Simulation summary

When C13H13BrO3S [P-1] is calculated with r2SCAN+rVV10, the S 3p PDOS per atom integrated over occupied states is 4.0, the sulfur 3p band centre (filled states only, valence band top at zero) is -2.06 eV, the Br 4p PDOS per atom integrated over occupied states is 5.0 and the bromine 4p band centre (filled states only, valence band top at zero) is -2.53 eV.
We ran r2SCAN on orthorhombic In₃MgBa₂ [Fmmm, #69] and found that its density of states at the Fermi energy is 0.37 per eV per atom.
We ran r2SCAN on orthorhombic PuKRb₂O₅ [Immm, #71] and found that its Pugh's ductility index (B/G) is 3.37, its speed of longitudinal sound waves is 3.48 km s⁻¹, its transverse elastic wave velocity v_t is 1.60 km s⁻¹, its average speed of sound is 1.81 km s⁻¹, its Debye temp. is 201 K and its κ_L,min is 0.52 W/(m·K).
When triclinic C₂₂H₁₆N₂O [P1, #1] is calculated with r2SCAN+rVV10, the splitting of the top two valence bands is 0.67 eV.
We ran r2SCAN on tetragonal NiCrCaAs₂ [I-4m2, #119] and found that its C11 is 141 GPa, its C12 is 45.2 GPa, its C13 is 47.1 GPa, its C33 is 85.1 GPa, its C44 is 10.3 GPa and its C66 is 52.2 GPa.
When orthorhombic Ca₂GeAs₂ [Cmc2₁, #36] is calculated with r2SCAN, the hull distance is 91 meV atom⁻¹, the cohesive energy is 3.70 eV atom⁻¹ and the ρ is 4.13 g/cm³.
When Mg4TiZn5 [P4/mmm] is calculated with r2SCAN, the interband contribution to ε_2 at 0.5 eV is 136, the interband contribution to ε_2 at 0.75 eV is 75, the interband contribution to ε_2 at 1 eV is 62, the interband contribution to ε_2 at 1.25 eV is 47, the interband contribution to ε_2 at 1.5 eV is 33 and the interband contribution to ε_2 at 2 eV is 31.
We ran r2SCAN on monoclinic Cm(IO₃)₃ [P2₁/c, #14] and found that its total magnetization is 0.00 μB per formula unit.
When orthorhombic ZnCo₂HfY [Imm2, #44] is calculated with r2SCAN, the bulk modulus K is 117 GPa.
We ran r2SCAN on orthorhombic AuPd₃ [Imm2, #44] and found that its ρλ along the worst axis is 11.0 ×10⁻¹⁶ Ω m² and its degree of spin polarization of the current is 11 %.
We ran r2SCAN on tetragonal ZrMgN₂ [I4₁/amd, #141] and found that its r²SCAN energy gap without spin-orbit interaction is 1.01 eV.
We ran r2SCAN on trigonal Pt₂IrMg₆ [P-3m1, #164] and found that its plasma energy is 4.96 eV, its Fermi velocity v_F (rms) is 6.97 ×10⁵ m/s, its ρ·λ is 15.3 ×10⁻¹⁶ Ω m², its lowest plasma frequency ω_p is 4.74 eV, its ħω_p (max) is 5.06 eV and its ρ_0λ along the best axis is 15.0 ×10⁻¹⁶ Ω m².
We ran r2SCAN shifted to the HSE06 gap on tetragonal CaFr₂H₄ [I4/mmm, #139] and found that its photon energy at which the direct absorption coefficient reaches 1 μm⁻¹ is 3.72 eV, its calculated excess of the optical onset over the energy gap is 0.03 eV, its photon energy at which the direct absorption coefficient reaches 10 μm⁻¹ is 4.51 eV, its absorption coefficient at 589 nm from direct transitions is 0.00 per μm and its ideal solar cell efficiency for a 0.5 μm thick absorber with direct absorption only is 0.5 %.
When orthorhombic Al₅Cu₅La₂ [Pmmm, #47] is calculated with r2SCAN, the spectral width of the indefinite-permittivity range is 0.00 eV and the mean imaginary part of the interband dielectric function from 800 to 2500 nm is 23.
We ran r2SCAN+rVV10 on AsF3 [Pna21] and found that its C11 is 23.8 GPa, its C12 is 13.0 GPa, its C13 is 6.4 GPa, its C22 is 23.3 GPa, its C23 is 10.1 GPa and its C33 is 34.8 GPa.
When triclinic C₁₄H₁₈CuN₄O₁₄ [P-1, #2] is calculated with r2SCAN+rVV10, the C45 is 6.1 GPa, the C46 is 1.9 GPa and the C56 is 2.0 GPa.
When tetragonal Ag₂MgSc [P4/mmm, #123] is calculated with r2SCAN, the average volume of scandium atoms by Bader partitioning is 11.8 Å3, the average volume of magnesium atoms by Bader partitioning is 6.7 Å3 and the average volume of silver atoms by Bader partitioning is 28.9 Å3.
We ran HSE06 on HgTaSe2 [P-6m2] and found that its largest sphere-integrated Ta moment magnitude is 0.43 μB.
We ran r2SCAN+rVV10 on rhombohedral Bi₂Te₃ [R-3m, #166] and found that its bulk modulus K is 30 GPa. In the lab, Bi2Te3 (R-3m) shows a bulk modulus of 28.1 GPa (powder, equation-of-state fit below 3.2 GPa).
We ran HSE06 on HgNpSnBr6 [P312] and found that its calculated minimum direct band gap is 1.10 eV.
When rhombohedral Ni₉ZrSc₂ [R-3m, #166] is calculated with r2SCAN with spin–orbit coupling, the orbital moment of Sc for c-axis magnetisation is -0.002 μB, the orbital moment of Zr for c-axis magnetisation is -0.003 μB, the local orbital moment on Sc for spin quantisation along the a axis is -0.002 μB and the local orbital moment on Zr for spin quantisation along the a axis is -0.003 μB.
When rhombohedral NbTlF₆ [R-3, #148] is calculated with r2SCAN, the atomic volume is 19 Å³/atom.
We ran r2SCAN on orthorhombic BiAu₂Pd₃ [Cmmm, #65] and found that its ρλ along the worst axis is 22.5 ×10⁻¹⁶ Ω m².
We ran r2SCAN on tetragonal Mg₂YBa [P4/mmm, #123] and found that its net magnetization is 0.1 μB/atom.
When monoclinic EuHfAs₂O₈ [C2, #5] is calculated with r2SCAN, the Bader partial charge averaged over Eu sites is 1.72 e, the Bader partial charge averaged over Hf sites is 2.79 e, the Bader partial charge averaged over As sites is 2.85 e and the Bader partial charge averaged over O sites is -1.28 e.
We ran r2SCAN on L12 Pd₃Fe and found that its average volume of iron atoms by Bader partitioning is 10.8 Å3 and its average volume of palladium atoms by Bader partitioning is 15.6 Å3.
When tetragonal AgRu₂La₅ [I4/mcm, #140] is calculated with r2SCAN, the ratio of absorption cross-section to particle volume for a small sphere suspended in water at wavelengths of 400 to 700 nm is 15 μm²/μm³ and the ratio of absorption cross-section to particle volume for a small sphere suspended in water at wavelengths of 700 to 1350 nm is 4.5 μm²/μm³.
When Ti2MoNi [Fm-3m] is calculated with r2SCAN, the reflectivity (450 nm) is 62 %, the reflectivity (550 nm) is 52 %, the reflectivity (633 nm) is 58 % and the reflectivity (650 nm) is 59 %.
When KH4Cl5 [I41/a] is calculated with r2SCAN with spin–orbit coupling, the valence-band spin splitting Δ_v is 0.00 meV, the α (VB spin splitting) is 0.00 eV Å, the magnitude of the conduction-band spin splitting is 0.00 meV and the spin-splitting parameter α of the conduction band is 0.00 eV Å.
We ran r2SCAN on monoclinic Ga₂Zn₃Ag₃ [C2/m, #12] and found that its principal component of the electric field gradient at the gallium site is -3.80 ×10²¹ V/m², its (V_xx − V_yy)/V_zz at the Ga site is 0.59, its absolute value of the nuclear quadrupole coupling constant of gallium is 15.7 MHz and its highest Ga NQR frequency is 8.30 MHz.
We ran r2SCAN on Ir2Al8Ge [C2/m] and found that its Bader partial charge averaged over Ir sites is -5.30 e, its Bader partial charge averaged over Al sites is 1.62 e and its Bader partial charge averaged over Ge sites is -1.85 e.
We ran r2SCAN+rVV10 on La5BiAs4 [R-3m] and found that its bulk modulus K is 67 GPa.